First-principles data

hexagonal Cu$_{6}$InSb (space group P-6m2); DFT-PBEsol; lowest zone-center optical phonon frequency (negative if imaginary) 82.73 cm⁻¹; ρ$_{ph}$(300 K) in the ab plane 10.58 uOhm cm; phonon-limited resistivity along the c axis at 300 K 8.657 uOhm cm; dimensionless electron–phonon coupling λ$_{el}$-ph 0.330; electronic mean free path at T = 300 K 11.39 nm
cubic Ti$_{3}$Cu (space group Fm-3m); DFT-HSE06; calculated bandgap 0.00 eV
orthorhombic ordered Ge$_{0.5}$Sn$_{0.5}$O$_{2}$ (space group Pmmm); DFT-r2SCAN; mass density 6.566 g/cc; average nearest-neighbor distance 1.945 Å; length of lattice vector a 3.043 Å; b 6.492 Å; c lattice constant 6.537 Å; average Sn-site bond length (6 nearest neighbors) 2.018 Å
tetragonal AgScS$_{2}$ (space group P-4m2); BEEF-vdW; C13 44.02 GPa; C33 54.68 GPa; C44 10.92 GPa; polycrystalline Poisson's ratio ν (Hill average) 0.407; longitudinal wave velocity of the polycrystalline aggregate 4.210 km/s; polycrystalline shear wave velocity 1.664 km/s
monoclinic Au$_{5}$Sn (space group C2); DFT-HSE06; density of electronic states g(E) within roughly 0.2 eV on either side of the Fermi level 0.222 states/eV per atom
Ba2Pt2SnSbGe4 (space group Amm2); DFT-r2SCAN; maximum zone-centre phonon frequency ω$_{max}$ of the modelled cell 212.1 cm⁻¹; energy relative to the composition-weighted average of BaPtSnGe$_{2}$ and BaPtSbGe$_{2}$ in their I4mm forms 1.684 meV atom⁻¹
cubic Rh$_{4}$Sn$_{3}$Pb$_{5}$ (space group P-43m), -1.2% uniaxial strain along [110]; DFT-r2SCAN; atomic volume 23.1 Å³ per atom
cubic TaZrMo$_{4}$ (space group F-43m); DFT-r2SCAN; enthalpy of formation -0.05 eV per atom
orthorhombic ordered ZnSe$_{0.6}$Te$_{0.4}$ (space group Imm2); SevenNet-0+D3(BJ) (machine-learned potential); enthalpy of formation -0.55 eV per atom
rhombohedral In$_{2}$Al$_{2}$P$_{3}$As (space group R3m), +2% uniaxial strain along [0001]; DFT-PBEsol; E$_{strained}$ − E$_{unstrained}$ 3.488 meV atom⁻¹; uniaxial stress (+ tensile, − compressive) 2.399 GPa
tetragonal Rb$_{2}$SeBr$_{4}$ (space group I4/mmm); GW (G0W0@PBE); calculated bandgap 3.82 eV
orthorhombic CsCuO (space group Cmcm); DFT-r2SCAN; atomic volume 26.2 Å³ per atom [experiment: volume = 25.60 Å³/atom (diffraction)]
monoclinic Mg$_{2}$Cd$_{2}$Hg$_{2}$TeS$_{5}$ (space group C2), +3% uniaxial strain along [010]; DFT-PBEsol (remark: without LO-TO splitting); highest Γ-point phonon frequency 336 cm⁻¹
monoclinic ordered ZrS$_{1.5}$Se$_{0.5}$ (space group C2/m); PET-MAD-S 1.6+D3(BJ) (machine-learned potential); polycrystalline shear modulus in the Voigt-Reuss-Hill approximation 18.86 GPa; E$_{VRH}$ 47.92 GPa; polycrystalline Poisson's ratio ν (Hill average) 0.270
monoclinic Sr$_{2}$BiNbO$_{6}$ (space group C2/m); DFT-PBEsol; atomic volume 14.6 Å³ per atom
MgHgSe2 (space group I-42d); DFT-PBEsol; atomic volume 27.4 Å³ per atom
SrZn3Ga (space group I4mm); MACE-MPA-0 (machine-learned potential); atomic volume 21.0 Å³ per atom
V2Al (space group Cmcm), +3% biaxial strain in the (010) plane; DFT-r2SCAN; lowest zone-center optical phonon frequency (negative if imaginary) 128.7 cm⁻¹
CsInF2Cl2 (space group P4/mmm); PBEsol+D3(BJ); optical absorption threshold at 10 per micron 5.032 eV; reflectance R at λ = 589 nm 7.737 %; RI at 589 nm 1.771; extinction coefficient at 589 nm 0.000; RI at 193 nm 1.854; extinction coefficient at 193 nm 0.369
Y2Ag2Se3S (space group Cm), at 6 GPa; MACE-MPA-0 (machine-learned potential); atomic volume 23.1 Å³ per atom
hexagonal Ca$_{2}$PtAuP$_{2}$ (space group P-6m2), +4.5% biaxial strain in the (001) plane, other dimensions held; SevenNet-0 (machine-learned potential); lowest zone-center optical phonon frequency (negative if imaginary) 18.83 cm⁻¹
monoclinic ordered InP$_{0.6}$As$_{0.4}$ (space group C2); HLE16 (remark: doubtful); average electronic part of the relative permittivity 10.18; polarization-averaged long-wavelength refractive index 3.190
1T-PtS2 (space group P-3m1); DFT (LDA) (remark: doubtful: it relaxed to a cell whose proportions differ from the given one's by over 8%); atomic volume 16.7 Å³ per atom [experiment: volume = 18.26 Å³/atom (diffraction)]
rhombohedral CaPdLiZn (space group R3m); DFT-HSE06; enthalpy of formation -0.48 eV per atom
Pb2Ge3C (space group Cm), on the lattice of Sn2Ge3C; DFT-HSE06; density of electronic states g(E) within roughly 0.2 eV on either side of the Fermi level 0.053 states/eV per atom
tetragonal ordered Sn$_{0.6}$Si$_{0.4}$ (space group I4$_{1}$/amd); MACE-MPA-0 (machine-learned potential); lowest zone-center optical phonon frequency (negative if imaginary) 33.69 cm⁻¹
tetragonal LaYPt$_{2}$B$_{2}$N$_{2}$ (space group P4mm); DFT-PBEsol (remark: without LO-TO splitting); highest Γ-point phonon frequency 1107 cm⁻¹
Li2AlO2F (space group P-3m1); PET-OMAD-S (machine-learned potential) (remark: without LO-TO splitting); highest Γ-point phonon frequency 747 cm⁻¹
Na2ScAsS4 (space group P2/m), on the lattice of Na2ScSbS4; DFT-PBEsol; lowest zone-center optical phonon frequency (negative if imaginary) -82.68 cm⁻¹; average electronic part of the relative permittivity 8.338; polarization-averaged long-wavelength refractive index 2.888
Ca2HgF6 (space group Immm); DFT (LDA) (remark: doubtful: it includes the strain energy of another functional's geometry); enthalpy of formation -3.32 eV per atom
TiAl3-type TaPt$_{3}$; DFT (LDA); enthalpy of formation -0.73 eV per atom
In4LaY (space group F-43m); PET-MAD-S 1.6 (machine-learned potential); enthalpy of formation -0.56 eV per atom